We ran r²SCAN on the (100) surface of Cu<sub>3</sub>ScS<sub>4</sub> (space group I-42m) and found that its surface energy σ is 0.43 J m⁻².
We ran Boltzmann equation in r2SCAN+U, with Mg's mass set to 58.7 on MgNiO<sub>2</sub> (space group I4<sub>1</sub>/amd) (temperature: 300, mass of: Mg, mass: 58.7) and found that its mean fractional linewidth ⟨Γ/ω⟩ at T = 300 K from the phonon BTE (r2SCAN+U, one element assigned a different mass) is 1.50 %, its off-diagonal fraction of the phonon thermal conductivity at 300 K in an r2SCAN+U BTE calculation with the mass of one atomic species changed is 2.00 %, its relative contribution of four-phonon processes to the scattering of heat-carrying modes at 300 K, from the r²SCAN+U Boltzmann transport equation with the atomic mass of one element modified is 7.0 % and its κ-weighted median phonon MFP at 300 K with mass substitution on one element (Boltzmann transport, r2SCAN with Hubbard U) is 379.9 nm.
When Zr<sub>8</sub>Tc (space group C2/m) is calculated with anisotropic Eliashberg theory in r2SCAN, the T<sub>c</sub> (anisotropic Eliashberg, r2SCAN, any SOC correction included) is 5.9 K.
When NiBe3 (space group P3m1) is calculated with anisotropic Eliashberg theory in r2SCAN, the T<sub>c</sub> (anisotropic Eliashberg, r2SCAN, any SOC correction included) is 0.0 K.
We ran r2SCAN+U on Bi<sub>2</sub>FeCrO<sub>6</sub> (space group Pc) and found that its total magnetic moment per atom is 0.00 μ_B/atom.
We ran HSE on KCu<sub>2</sub>ScB<sub>2</sub>S<sub>6</sub> (space group P6<sub>3</sub>/m) (remark: without LO-TO splitting) and found that its highest Γ-point phonon frequency is 849 cm⁻¹.
We ran r²SCAN on GdIn<sub>3</sub>O<sub>6</sub> (space group Ia-3) and found that its modulus of rigidity (G) is 58 GPa and its tensile modulus is 154 GPa.
When Sr<sub>6</sub>V<sub>5</sub>MoO<sub>18</sub> (space group P-3m1) is calculated with r²SCAN, the enthalpy of formation is -2.98 eV atom⁻¹.
We ran r²SCAN on the (310) surface of Ca<sub>3</sub>SnS<sub>4</sub> (space group Pm-3m) and found that its surface energy σ is 0.57 J m⁻².
When the (10-11) surface of Zn<sub>2</sub>Ga<sub>4</sub>O<sub>7</sub>F (space group R3m) is calculated with r²SCAN, the surface energy σ is 0.11 J m⁻².
We ran r²SCAN on the (10-11) surface of Ba<sub>8</sub>PtHf<sub>7</sub>O<sub>24</sub> (space group P-3m1) and found that its surface energy σ is 1.21 J m⁻².
When BaFeO3 (cubic perovskite, Pm-3m) is measured, the saturation moment per atom is 0.7 μB (powder, in a saturating field, magnetisation). We ran r²SCAN on BaFeO<sub>3</sub> (space group P6<sub>3</sub>/mmc) and found that its site magnetic moment (max.) is 3.17 μB, its volume magnetization μ<sub>0M</sub> is 0.00 T, its absolute spin polarisation at the Fermi level is 0.00 % and its energy by which FM order is favored over the best competing order is -27 meV per magnetic atom.
We ran r²SCAN on ScTiCoNiAs<sub>2</sub> (space group R3m) and found that its volume is 15.2 Å³/atom.
Measurements on Te (amorphous) find a formation enthalpy of 2.7 kcal/mol, or 0.117 eV/atom (298 K, amorphous precipitate). When Te (space group R-3m) is calculated with r2SCAN+rVV10, the enthalpy of formation is 0.07 eV atom⁻¹.
When the (104) surface of Sc<sub>4</sub>Rh<sub>3</sub>Ir (space group I4/mmm) is calculated with r²SCAN, the work function is 3.43 eV.
When the (01-12) surface of TmScO3 (space group R-3) is calculated with r²SCAN (remark: 4f levels left out), the E<sub>vac</sub> − E<sub>VBM</sub> is 5.19 eV.
Experiment gives SiO(O2) (P-1) a volume of 14.33 Å³/atom (diffraction). We ran r²SCAN on SiO(O<sub>2</sub>) (space group C2/c) and found that its volume is 16.2 Å³/atom.
We ran r²SCAN on Y<sub>2</sub>Os<sub>3</sub>Cu (space group R-3m) and found that its theoretical density is 12.85 g/cc, its energy relative to competing phases is 21 meV atom⁻¹, its E<sub>coh</sub> per atom is 6.33 eV atom⁻¹ and its density of states at the Fermi level is 0.55 per eV per atom.
We ran r²SCAN on CoFeN<sub>2</sub> (space group P-4m2) and found that its total magnetic moment per atom is 0.26 μ_B/atom.
When Rb2CdZn2GeTe6 (space group P212121) is calculated with r²SCAN, the modulus of rigidity (G) is 12 GPa and the tensile modulus is 32 GPa.
When MnGe<sub>3</sub>O<sub>8</sub> (space group Cmmm) (temperature: 300) is calculated with r²SCAN (remark: without scattering by spins), the r2SCAN Boltzmann-transport lattice thermal conductivity κ<sub>l</sub> along the best-conducting direction at 300 K is 51.89 W m⁻¹ K⁻¹, the r2SCAN-BTE orientationally averaged lattice thermal conductivity at 300 K in the isotopically pure limit is 41.86 W m⁻¹ K⁻¹, the lattice thermal conductivity κ<sub>a</sub> at 300 K from r2SCAN BTE calculations is 36.17 W m⁻¹ K⁻¹, the κ<sub>ph</sub>(300 K) parallel to b from the Peierls–Boltzmann equation at the r²SCAN level is 32.32 W m⁻¹ K⁻¹ and the lattice thermal conductivity along the c axis at 300 K (BTE, r2SCAN) is 51.89 W m⁻¹ K⁻¹.
We ran HSE on Fe<sub>2</sub>Se<sub>3</sub>S (space group P2<sub>1</sub>) and found that its calculated bandgap energy is 1.68 eV.
When Cu<sub>2</sub>Ti<sub>3</sub>Nb<sub>2</sub>O<sub>12</sub> (space group C2) is calculated with HSE, the total magnetic moment per atom is 0.00 μ_B/atom.
When BiTaS2 (space group P63/mmc) is calculated with r²SCAN, the current spin polarization P (majority minus minority) is 0.00 %, the lowest intraband plasma frequency over all polarization directions is 3.82 eV, the largest principal value of the plasma frequency tensor is 6.07 eV, the ρ<sub>0λ</sub> is 12.9 10⁻¹⁶ Ω m², the best-axis ρλ product is 10.7 10⁻¹⁶ Ω m² and the ρλ figure of merit along the least favorable axis is 21.7 10⁻¹⁶ Ω m².
We ran r2SCAN, with independent particles on BaThIr2Si6 (space group P4mm) and found that its film extinction coefficient at 193 nm is 2.34, its refractive index n of the film at 193 nm is 1.71 and its film thickness required to reach an optical density of 3 at 193 nm is 46 nm.
When AlSbO4 (space group I41md) (temperature: 300) is calculated with r²SCAN, the r2SCAN Boltzmann-transport lattice thermal conductivity κ<sub>l</sub> along the best-conducting direction at 300 K is 31.66 W m⁻¹ K⁻¹, the r2SCAN-BTE orientationally averaged lattice thermal conductivity at 300 K in the isotopically pure limit is 29.72 W m⁻¹ K⁻¹, the 4ph scattering rate Γ<sub>4ph</sub> normalised by the total rate for heat-carrying modes at 300 K (BTE with r2SCAN force constants) is 2.0 %, the mean free path above which phonons carry half of the heat at 300 K (Boltzmann transport, r²SCAN) is 84.6 nm, the lattice thermal conductivity κ<sub>a</sub> at 300 K from r2SCAN BTE calculations is 28.42 W m⁻¹ K⁻¹ and the κ<sub>ph</sub>(300 K) parallel to b from the Peierls–Boltzmann equation at the r²SCAN level is 28.42 W m⁻¹ K⁻¹.
We ran r2SCAN+rVV10 on SrZnI<sub>4</sub> (space group Pnma) and found that its total magnetic moment per atom is 0.00 μ_B/atom.
When YMg<sub>3</sub>Al<sub>5</sub>C<sub>6</sub> (space group Cm) is calculated with r2SCANh, the enthalpy of formation is -0.22 eV atom⁻¹.
We ran r²SCAN on Mn<sub>4</sub>Fe<sub>3</sub>Co<sub>8</sub>Ge (space group Pm-3m) and found that its volume is 11.5 Å³/atom.
We ran r2SCAN+rVV10 on Ta<sub>2</sub>Ru<sub>4</sub>CdSn (space group I4<sub>1</sub>/amd) and found that its total magnetic moment per atom is 0.00 μ_B/atom.
We ran r2SCAN+U on KCuO<sub>2</sub> (space group Cmcm) and found that its theoretical density is 2.86 g/cc and its energy relative to competing phases is 78 meV atom⁻¹.
We ran r²SCAN on In<sub>2</sub>P<sub>12</sub>N<sub>21</sub> (space group C2/m) (temperature: 300) and found that its 4ph scattering rate Γ<sub>4ph</sub> normalised by the total rate for heat-carrying modes at 300 K (BTE with r2SCAN force constants) is 6.4 % and its mean free path above which phonons carry half of the heat at 300 K (Boltzmann transport, r²SCAN) is 18.7 nm.